Calculated properties

[AM05] rhombohedral ordered Sn0.25Si0.75 (space group R-3m, #166), Sn_i×, 32-atom cell, Sn-rich growth conditions (remark: doubtful: it includes the strain energy of another functional's geometry): defect formation enthalpy ΔHf = 2.64 eV
[DFT-LDA] FeAl, (110) film, about 8 Å thick, with Ti for the outermost Al: WF = 4.66 eV
[MACE-MPA-0 (machine-learned potential)] Mg2Zn2SnGe3O12 (space group R3): arithmetic mean of the Voigt and Reuss shear moduli = 67.69 GPa, aggregate Young's modulus Y (VRH) = 177.3 GPa, stiffness matrix element C11 = 302.4 GPa, stiffness matrix element C12 = 131.6 GPa, stiffness matrix element C13 = 77.91 GPa, stiffness matrix element C33 = 238.5 GPa
[GGA-PBE] tetragonal ordered Al0.25In0.75 (space group I4/mmm, #139): atomic volume = 25.0 Å3/atom
[DFT-LDA] ordered Sc2S0.5Se1.5Te, Br_Te in a sheet, 1 in every 4 substituted (remark: doubtful): WF = 5.45 eV
[PBEsol+D3(BJ)] rhombohedral SbAs (space group R3m, #160): theoretical Eg = 0.00 eV; vs measured: band gap 0 eV (metallic, no gap)
[GGA-PBE] trigonal ordered In0.5Al0.5P (space group P3m1, #156), Si_Al, 1 in every 9 substituted: lattice constant a = 4.042 Å, c = 6.645 Å, average distance from the dopant site to its 4 nearest neighbors = 2.365 Å, relative change in mean atomic volume = -0.139 %
[PBE+D3(BJ)] δ-GaSe (space group P6_3mc, #186), free-standing 2D crystal, 3-layer stack: directionally averaged hole effective mass (harmonic mean) = 1.773 mₑ
[GGA-PBE] tetragonal SrTiO3 (space group I4/mcm, #140), (100) face, 5.6-Å-thick slab: surface energy γ = 0.79 J/m²
[HSE06@PBE] quartz (SiO2) (space group P3_221, #154), (0001) face, 12.7-Å-thick slab: electron affinity (EA) = 4.03 eV; vs measured: SiO2 (phase not stated): electron affinity 0.9 eV
[PET-OMat-S (machine-learned potential)] orthorhombic nickel indium antimonide Ni2InSb (space group Pmn2_1, #31): lowest optical-branch frequency at the BZ center (negative for an imaginary mode) = 76.98 cm-1
[DFT-LDA] WSSe (space group Cm), sheet, 1 layer (remark: doubtful): electron affinity (EA) = 3.87 eV
[r²SCAN] orthorhombic cadmium mercury zinc telluride CdHgZnTe3 (space group Imm2, #44), (100) face, 9.0-Å-thick slab: electron affinity (EA) = 3.88 eV
[GGA-PBEsol] orthorhombic tantalum tungsten molybdenum silicide TaWMoSi6 (space group Fmm2, #42), (100) face, 6.8-Å-thick slab: WF = 4.29 eV
[GGA-PBEsol] monoclinic ordered Ni2Ge0.25Si0.75 (space group Pm, #6), Vac_Ni× (site 2 of 8), 24 atoms per supercell: average outward breathing displacement of the defect's nearest neighbours = -0.021 Å, largest displacement magnitude among host-lattice atoms = 0.074 Å
[rev-vdW-DF2] rhombohedral ordered GaTe0.5S0.5 (space group R3m, #160), free-standing 2D crystal, 1 monolayer: theoretical Eg = 0.85 eV